First-principles data

Crystal & Space group & System & Theory & Volume [A^3/atom] & measured \\
\hline
Ba$_2$Sc$_2$Ag$_2$S$_4$TeSe & Amm2 & - & r2SCAN & 25.3 & - \\
NaLiTeO4 & I-4 & +2.4% uniaxial strain along [110] & B3LYP & 16.9 & - \\
antifluorite Sr$_2$Si & - & -1.6% isotropic strain within the (001) plane & GAM & 35.2 & unstrained Sr2Si (Pnma): volume 33.35 Å³/atom (diffraction) \\
RbMg$_4$P$_2$As & P4/mmm & - & PET-OMat-S (machine-learned potential) & 25.4 & - \\
CeCuGe & P63/mmc & +0.8% biaxial strain in the (0001) plane & HSE06 & 21.7 & unstrained CeCuGe (P63/mmc): volume 21.28 Å³/atom (diffraction) \\
FrCsAg$_2$Te$_2$ & P-3m1 & - & r2SCAN & 38.5 & - \\
Ni2CuIn4 & I4/mmm & - & r2SCAN & 17.4 & - \\
Zn$_3$Cd & Pm-3m & - & PBEsol & 16.0 & - \\
Ag2InGaS4 & I-42m & - & PBEsol & 22.3 & - \\
InGa$_4$Sb$_5$ & R3m & -1.2% isotropic strain within the (0001) plane & PBEsol & 29.2 & - \\
Sr2ZnBi2 & Cmc21 & - & SOGGA11 & 36.2 & - \\
LaNiGa$_3$ & I4mm & - & HSE06 & 18.8 & - \\